Computed values

At the LDA level, Ga2AlN3 in P3m1 (+3% uniaxial strain along [11-20]) shows an electron band mass of 0.21 m₀.
At the rev-vdW-DF2 level, AlCu2Ni in Cmmm (-1.5% (010) biaxial strain) shows a D(E) averaged from about 0.2 eV below to about 0.2 eV above EF of 0.497 states/eV per atom and a ⟨vF⟩ of 4.856 10⁵ m/s.
At the HSE06@PBE level, anti-Ruddlesden–Popper Ca4As2O in I4/mmm (+2% uniaxial strain along [001]) shows a calculated minimum direct band gap of 2.373 eV.
According to LDA, breithauptite (nickel antimonide) in P6_3/mmc (uniaxial [0001] strain of +2%, laterally clamped) has a calculated bandgap energy of 0.00 eV.
According to GGA-PBEsol, ordered Si0.5Ge0.3Sn0.2 in R3m has a D(E) averaged from about 0.2 eV below to about 0.2 eV above EF of 0.059 states/eV per atom.
At the GGA-PBE level, rock-salt silver chloride shows a cell volume per atom of 22.0 A^3/atom. In experiments on AgCl (Fm-3m), the volume is 21.33 Å³/atom (diffraction).
According to GGA-PBE, calcite-type magnesium carbonate (-1.5% (11-20) biaxial strain) has a cell volume per atom of 9.4 A^3/atom. When unstrained MgCO3 (R-3c) is measured, the volume is 9.32 Å³/atom (diffraction).
At the GGA-PBE level, ordered CdSe0.5Te0.5 in R3m (+2% equibiaxial strain in (0001), other strain components zero) shows an E_strain of 7.117 meV/atom and a mean in-plane stress (negative in compression) of 1.652 GPa.
At the MACE-MPA-0 (machine-learned potential) level, CdNiPCl in I-4m2 shows a cell volume per atom of 20.3 A^3/atom.
At the PET-OMat-S (machine-learned potential) level, CuGa2LiS4 in Ama2 shows a cell volume per atom of 19.6 A^3/atom.
According to LDA, SiTiW in P-62m has a D(E) averaged from about 0.2 eV below to about 0.2 eV above EF of 0.883 states/eV per atom.
According to GGA-PBE, N4Ta2VZr in Cmmm (P = 3 GPa) has a D(E) averaged from about 0.2 eV below to about 0.2 eV above EF of 0.474 states/eV per atom and a spin polarization near the Fermi level of 5.02 %.
According to PBE+D3(BJ), Mo3S3Se5W in P3m1 (+0.8% (0001) biaxial strain) has an electron band mass of 0.68 m₀.
According to GGA-PBEsol, tetragonal tungsten(VI) oxide in P4/ncc (uniaxial [110] strain of +3%, laterally clamped) has an E_strain of 12.26 meV/atom and a uniaxial tensile stress (negative in compression) of 9.852 GPa.
According to MACE-MPA-0 (machine-learned potential), indium(III) sulfide in R-3c (+2.4% (0001) biaxial strain) has an E_strain of 10.86 meV/atom and a mean in-plane stress (negative in compression) of 3.095 GPa.
According to r²SCAN, CdNi2O4 in Fd-3m (FM ordering) has a cell volume per atom of 10.9 A^3/atom.